At the BLYP level, spinel cadmium selenochromite (space group Fd-3m, cubic) shows a largest spin moment on one atom of 3.125 μB.
According to PBEsol+U, Mg2MoInO6 (space group R3) (+1% biaxial strain in the (0001) plane) has a largest spin moment on one atom of 1.058 μB.
According to HSE06, Ag2NiGeSe4 (space group I-4, tetragonal) (ferromagnetic (110) planes stacked antiferromagnetically) has a largest spin moment on one atom of 1.527 μB.
According to HLE17, BaMn2F6 (space group P-31m, trigonal) (fixed PbMn2F6 cell) has a largest spin moment on one atom of 4.702 μB.
According to PBEsol+U, Y2MnZrS6 (space group R3) (spins parallel) has a largest spin moment on one atom of 4.477 μB.
According to PBEsol+U, Cu4P2O9 (space group Pnma) (on the lattice of Ni4P2O9) has a largest spin moment on one atom of 0.755 μB.
At the BEEF-vdW level, Ba4CuO5 (space group I4/m, tetragonal) shows a largest spin moment on one atom of 0.507 μB.
At the LDA level, Mn3NbZn8 (space group P3m1) (remark: doubtful: the result may owe much to the strain of another method's geometry) shows a largest spin moment on one atom of 3.682 μB.
At the LAK level, double perovskite Sr2CrTaO6 (FM ordering) shows a largest spin moment on one atom of 2.781 μB.
According to HSE06, MoRuIrO6 (space group P-3m1, trigonal) (P-3m1 configuration, 33% heteroatomic pairs) (remark: not the ground state) has a largest spin moment on one atom of 1.794 μB.
According to HISS, Y2NiO4 (space group I4/mmm, tetragonal) (fixed La2NiO4 cell) has a largest spin moment on one atom of 1.695 μB.
According to PBEsol, CrVF6 (space group R-3, rhombohedral) has a largest spin moment on one atom of 2.907 μB.
At the rev-vdW-DF2 level, MoClI3 (space group P6_3mc, hexagonal) (fixed HfClI3 cell) shows a largest spin moment on one atom of 1.484 μB.
At the r²SCAN level, Sc2MnGeO6 (space group R3, rhombohedral) shows a largest spin moment on one atom of 4.481 μB.
At the r2SCAN+D3(BJ) level, C12H11Cl3CoN6 (space group P-1) (at 2 GPa) shows a largest spin moment on one atom of 2.453 μB.
According to r²SCAN, Rb2CuNiCl6 (space group P-3m1, trigonal) ((0001) in-plane biaxial strain of +2%, no out-of-plane cell relaxation) has a largest spin moment on one atom of 1.581 μB, an energy relative to the unstrained cell of 2.438 meV/atom and a mean in-plane stress, positive in tension of 0.855 GPa.
When CrPO4 (Cmcm) is measured, the ordered moment is 2.55 μB (for Cr, 5 K, powder neutron diffraction). According to WC, β-chromic phosphate (ferromagnetic (001) planes stacked antiferromagnetically) has a largest spin moment on one atom of 2.305 μB.
At the WC level, Mg2V3O8 (space group C2/m, monoclinic) ((001) in-plane biaxial strain of +3%, no out-of-plane cell relaxation) shows a largest spin moment on one atom of 0.793 μB.
According to PBE+U, Rb3Ni2F9 (space group P6_3/mmc, hexagonal) has a largest spin moment on one atom of 2.290 μB.
At the PBEsol level, CsRbMnCl4Br2 (space group I-4m2, tetragonal) shows a largest spin moment on one atom of 2.837 μB.
At the PBEsol level, BaMnSb2O8 (space group C2/m, monoclinic) (ferromagnetic alignment) shows a largest spin moment on one atom of 2.666 μB.
When unstrained Ba2YFe3O8 (P4/mmm) is measured, the ordered moment is 3.49 μB (for Fe, 295 K, neutron powder diffraction). At the HSE06 level, Ba2YFe3O8 (space group P4/mmm, tetragonal) ((100) in-plane biaxial strain of -2.25%, no out-of-plane cell relaxation) shows a largest spin moment on one atom of 4.178 μB.
At the sX-LDA level, NaBaVF6 (space group P312, trigonal) (biaxially strained by -0.5% in the (0001) plane) shows a largest spin moment on one atom of 1.924 μB.
According to EV93, DyGaH4F2 (space group I4/mmm, tetragonal) has a largest spin moment on one atom of 4.752 μB.